When B6N5P (R32) (under an applied pressure of 1 GPa) is calculated with GFN1-xTB (tight binding), the volume is 9.8 Å³ per atom. We ran PBE+U on SrCaMnF6 (Aea2) and found that its calculated gap between filled and empty bands at the mesh's k-points, which can be wider than the band gap (0 if under 0.1 eV) is 4.82 eV. When cubic RbPbI3 (Pm-3m) is calculated with MS2, the calculated smallest direct gap is 1.309 eV. When Al3GaO6 (R32) (R32 order with 46% unlike pairs) is calculated with DFT-PBEsol (remark: doubtful: it includes the strain energy of another functional's geometry), the formation energy is -2.77 eV per atom. When HgSnS2 (P-6m2) is calculated with rev-vdW-DF2, the volume is 30.4 Å³ per atom. When Li4Hf2SiGeO10 (P-4m2) is calculated with DFT-PBEsol, the formation energy is -2.69 eV per atom. We ran DFT-PBEsol on CuAlSSe (Pmm2) and found that its hole mass (harmonic mean over directions) is 0.405 m_e, its shear modulus (Hill average) is 31.27 GPa, its Young's modulus (Hill average) is 83.25 GPa, its Poisson's ratio (Hill average) is 0.331 and its longitudinal speed of sound in a polycrystal is 5.386 km/s. When SrZrSe3 (strontium zirconium selenide) (P63/mmc) (under an applied pressure of 1 GPa) is calculated with DFT-r2SCAN, the lattice constant a is 7.040 Å, the lattice constant c is 6.356 Å, the density is 5.061 g/cm³, the mean distance to the nearest neighbour is 2.838 Å, the shortest distance from Zr to its first shell of neighbours is 2.667 Å and the longest distance from Zr to its first shell of neighbours is 2.667 Å. When TaLi7O6 (R3) (under biaxial strain of +0.5% in the (0001) plane) is calculated with DFT-PBEsol, the calculated smallest direct gap is 4.563 eV. We ran DFT-r2SCAN on hexagonal Mg2Ni (P6222) (at 10 GPa) and found that its volume is 14.9 Å³ per atom. In the lab, Mg2Ni (P6222) at ambient pressure shows a volume of 17.25 Å³/atom (diffraction). When CuKSeO6 (P312) (under an applied pressure of 12 GPa) is calculated with DFT-PBE (remark: doubtful), the lattice constant c is 5.372 Å. When Ba2YPaO6 (Fm-3m) (at 2.5 GPa) is calculated with DFT (LDA), the calculated band gap is 3.62 eV.